According to r2SCAN, C40 VSi2 (P6422) has a density of states within about 0.2 eV of the Fermi level of 0.551 states/eV per atom. At the PBEsol level, SnGe3 (P63mc) shows a density of states within about 0.4 eV of the Fermi level of 0.103 states/eV per atom. According to LDA, the (110) surface of anatase TiO2 (I41/amd) (6.6 Å film) has an electron affinity of 4.64 eV. In the lab, TiO2 (anatase, I41/amd) shows an electron affinity of 4.1 eV (conduction band minimum relative to vacuum). According to r2SCAN+SOC, Sb_Ge (site 2 of 3) in Si5C2Ge3 (Cm, #8) (1-in-9 replacement) has a density of states within about 0.4 eV of the Fermi level of 0.112 states/eV per atom. According to LDA, a sheet of YCl (R-3m) (1 layer) has a density of states at the Fermi level of 1.921 states/eV per atom. According to MACE-MPA-0 (machine-learned potential), Ge_As in famatinite-type Cu3AsSe4 (1-in-4 replacement) has a substitution energy of -0.89 eV. At the PBE level, the (10-10) face of PdNiBi2 (P-3m1, #164) (7.4 Å thick) shows a mean distance to the nearest neighbour of 2.697 Å, a distance between the film's outermost nuclei of 5.884 Å and a shortest distance between two atoms of 2.692 Å. At the HSE06 level, an ultrathin sheet of GeSb2SeTe3 (R3m, #160) (1-layer slab) shows a calculated band gap of 1.00 eV. According to r2SCAN, neutral V_Li (site 1 of 2) in Li3In (I4/mmm, #139) (32-atom supercell, Li-rich conditions) has a formation energy of 1.10 eV. According to PET-MAD-S 1.6 (machine-learned potential), GeSiO4 (Pmn2_1, #31) has a volume of 8.5 Å³ per atom. At the r2SCAN level, In2Ga2PSb3 (R3m, #160) shows a density of states within about 0.4 eV of the Fermi level of 0.075 states/eV per atom. According to PBE, the (11-20) face of cadmium silicon diarsenide (CdSiAs2) (R3m, #160) (6.2 Å thick) has a work function of 5.05 eV. At the LDA level, the (1 0 0) face of Sc2S2Se (I-4m2, #119) (5.7 Å thick) shows an ionization energy of 5.57 eV. At the revPBE level, GaInO3 (R3c, #161) shows a volume of 11.7 Å³ per atom. When GaInO3 (P63/mmc) is measured, the volume is 11.42 Å³/atom (diffraction). According to MS2, a neutral O vacancy in ferroelectric LiTaO3 (R3c) (40-atom cell, from the pure elements) (remark: doubtful: it includes the strain energy of another functional's geometry) has a formation energy of 6.65 eV. According to PBEsol+D3(BJ), an ultrathin sheet of CdMgCl4 (C2/m, #12) (3 ML) has an electron affinity of 3.88 eV. At the r2SCAN+rVV10 level, LaMnSi2 (Cmcm, #63) shows a density of states within about 0.2 eV of the Fermi level of 0.291 states/eV per atom, a spin polarisation near the Fermi level of -7.84 % and a largest spin moment on one atom of 2.134 μB. When LaMnSi2 (Cmcm) is measured, the ordered moment is 2.07 μB (for Mn, give or take 0.19, at 2 K, by neutron diffraction, on a powder). According to PET-OMat-S (machine-learned potential), the (11-20) face of Be2YN2Br (P-6m2, #187) (4.7 Å thick) (remark: doubtful: the cells may differ in a second way, such as a distortion that only some of them made, so their differences needn't come from the stated change) has a surface energy of 0.20 J/m². At the PBE level, the (11-20) surface of Y2Ni2BiSb (R3m) (4.5 Å film) shows a calculated smallest direct gap of 0.333 eV. According to HSE06, Pb_Si in strontium disilicide (SrSi2) (P4_132, #213) (1-in-16 replacement) has a calculated gap between filled and empty levels of 0.117 eV. According to LDA, the (010) surface of ScInS3 (Cm) (7.6 Å film) has an ionization energy of 6.58 eV. At the PBE level, the (111) surface of α-AuTi3 (Pm-3m) (13.9 Å film) shows a surface energy of 1.79 J/m². At the HSE03 level, the (11-20) face of Al2PAs (R3m, #160) (6.0 Å thick) shows an electron affinity of 4.98 eV. According to HSE06@PBE, bismite (bismuth sesquioxide) has a calculated band gap of 3.30 eV. As measured, Bi2O3 (P21/c) has a band gap of 2.8 eV (approximate).